First-principles data

compound	space group	case	theory	remark	result	expt.
Ge3SiC	Cm	(010) surface, 5.5 Å film	optB88-vdW	-	electron affinity 4.4 eV	-
cubic UGa3	Pm-3m, No. 221	-	LDA+SOC	-	density of states within about 0.4 eV of the Fermi level 1.454 states/eV per atom; largest spin moment on one atom 1.490 μB; largest orbital moment on one atom, in size 1.612 μB	ordered moment = 0.74 μB (for U, neutron diffraction)
WSi2O6	C2/c	(001) surface, 4.8 Å film	HSE06	-	calculated smallest direct gap 1.170 eV	-
tetragonal K2OsO2Cl4	I4/mmm, No. 139	(101) slab, 5.4 Å film	HISS	doubtful: the cells may differ in a second way, such as a distortion that only some of them made, so their differences needn't come from the stated change	calculated band gap 4.2 eV	-
tetragonal NiAuIn4	P4/mmm, No. 123	neutral Au vacancy defect, 24-atom cell, from the pure elements	PBEsol	-	formation energy 1.2 eV	-
tetragonal ScZn2Ga2	I4/mmm, No. 139	(100) slab, 5.9 Å film	MACE-MPA-0 (machine-learned potential)	-	surface energy 1.1 J/m2	-
orthorhombic Ag13In3	Amm2, No. 38	neutral In-on-Ag antisite defect (site 4 of 7), 32-atom cell	r2SCAN	-	density of states within about 0.4 eV of the Fermi level 0.261 states/eV per atom	-
monoclinic Hf3TiS2Se6	C2, No. 5	-	LDA	doubtful: it includes the strain energy of another functional's geometry	formation energy -1.3 eV/atom	-
monoclinic Zn3SSeTe	Pm, No. 6	Bi at the Te position (site 1 of 2), 1 in 4	PBEsol	doubtful	substitution energy 1.8 eV	-
trigonal InGaSe2	P3m1, No. 156	two-dimensional (2D) nanosheet, 1 layer	vdW-DF-cx	-	formation energy -0.5 eV/atom	-
rhombohedral BaSrZnAl	R3m, No. 160	(11-20) slab, 8.9 Å film	HSE06	-	calculated band gap 0.0 eV	-
tetragonal zinc(II) selenide	P42/mnm, No. 136	-	HSE06	-	formation energy -0.8 eV/atom	ZnSe (F-43m): formation enthalpy = -170 kJ/mol, or -0.881 eV per atom (give or take 0.022, at room temperature, by oxide-melt solution calorimetry)
cubic CuRh2O4	-	neutral Rh vacancy defect, 28-atom cell, from the pure elements	AM05	doubtful: it includes the strain energy of another functional's geometry	formation energy 0.9 eV	-
Nb2CrMn3Ru6	C2/m	-	SevenNet-l3i5 (machine-learned potential)	-	transverse speed of sound in a polycrystal 2.472 km/s; elastic Debye temperature 341.0 K	-
hexagonal La2Ni2GeSi	P-6m2, No. 187	neutral Ge vacancy defect, 24-atom cell	r2SCAN	-	mean outward shift of the defect site's first shell of neighbours 0.029 Å; largest shift of a host atom 0.029 Å	-
monoclinic Ta3NbC	C2/m, No. 12	(110) slab, 9.4 Å film	PBEsol	-	work function 3.6 eV	-